Task: estimate the r²SCAN result for Be2 Co3 V1 in Cmcm.
Answer: formation energy per atom -0.2 eV per atom

Q: What does r²SCAN give for Al3BO6 in Pnma?
A: The rigidity modulus is 149 GPa and the Young's modulus is 368 GPa.

Q: What does r²SCAN+rVV10 give for Se6 Si1 Zr2 in P2₁/c?
A: The density ρ is 4.86 g/cm^3, the formation energy with respect to competing phases is 5 meV atom⁻¹ and the atomisation energy per atom is 4.87 eV per atom.

Task: estimate the r²SCAN+U result for Mg15Mo4O21 in C2/m.
Answer: net magnetic moment μ 0.0 μB/atom

Task: estimate the r²SCAN+rVV10 result for As2 Bi4 S3 in C2/m.
Answer: average volume per atom 27 Å^3/atom

Task: estimate the r²SCAN+rVV10 result for Mn2TeCl2 in I-4m2.
Answer: density ρ 3.82 g/cm^3, formation energy with respect to competing phases 92 meV atom⁻¹ and atomisation energy per atom 3.54 eV per atom

Q: What does r²SCAN give for VAu in P4/mmm?
A: The net magnetic moment μ is 0.0 μB/atom.

Q: What does r²SCAN give for L21 Ti₂FeGa?
A: The average volume per atom is 15 Å^3/atom.

Q: What does r²SCAN+rVV10 give for Ge1 Nb2 O7 in Cm?
A: The formation energy per atom is -2.5 eV per atom.

Task: estimate the HSEsol result for BiRuO4 in C2/c.
Answer: formation energy per atom -1.1 eV per atom

Task: estimate the r²SCAN result for Nb1 O8 Ta2 in C2.
Answer: average volume per atom 13 Å^3/atom

Task: estimate the r²SCAN result for Ga3 Mo1 Zr1 in Cmme.
Answer: net magnetic moment μ 0.0 μB/atom

Task: estimate the r²SCAN+rVV10 result for Bi2 Co1 Te5 in I4/mmm.
Answer: formation energy per atom 0.0 eV per atom

Q: What does r²SCAN+rVV10 give for O5 Sn1 Zn4 in Pm?
A: The average volume per atom is 12 Å^3/atom.

Q: What does PBEsol+DMFT at 600 K with a fixed double counting, paramagnetic give for Ni2 Pd7 Te1 in C2/m (double counting: fixed, bands: pbesol, kelvin: 600)?
A: The gap in the paramagnetic DMFT spectral function is 0.0 eV, the DMFT quasiparticle mass enhancement m*/mb is 1.60, the Sommerfeld constant per formula unit calculated within DMFT is 32.2 mJ/(mol K²), the maximum persistent local moment μ_loc (one Cartesian component, paramagnetic DMFT) is 0.90 μ_B and the largest equal-time local moment along one axis in DMFT is 1.05 μ_B.

Q: What does r²SCAN give for C2 Ni2 Y1 in Pm (remark: the magnetic order is undecided)?
A: The net magnetic moment μ is 0.1 μB/atom.

Task: estimate the r²SCAN result for Ba1 Fe1 Te3 in P4₂/m.
Answer: net magnetic moment μ 0.0 μB/atom

Task: estimate the r²SCANh result for Ca1 H6 Y2 in Immm.
Answer: formation energy per atom -0.7 eV per atom

Task: estimate the r²SCANh result for Fe2 O5 V1 in C2/c.
Answer: calculated energy gap 0.4 eV

Task: estimate the r²SCAN result for K8 Nb5 O24 Os3 in I4/mmm.
Answer: magnetization allowing for noncollinear spins 0.02 T and net magnetisation per magnetic atom with non-collinear spins allowed 0.34 μ_B

Q: What does r²SCAN+U give for jacobsite (MnFe₂O₄)?
A: The calculated energy gap is 1.0 eV.
Measurements on MnFe2O4 (Fd-3m) find an optical gap of 1.5 eV (nanostructure, 6 nm, diffuse reflectance).

Q: What does r²SCAN give for Heusler Fe₂TiGa?
A: The maximum on-site magnetic moment is 0.84 μ_B and the saturation magnetization is 0.24 T.

Q: What does r²SCAN give for B1 Mo1 N1 Zr1 in Cmcm?
A: The average volume per atom is 11 Å^3/atom.

Q: What does AFQMC on cohesion (with the RPA's size correction) give for Ag1 Ga1 O2 in I4̄2d?
A: The E_coh (AFQMC) is 4.21 eV per atom and the fraction of the cohesive energy due to electron correlation is 43 %.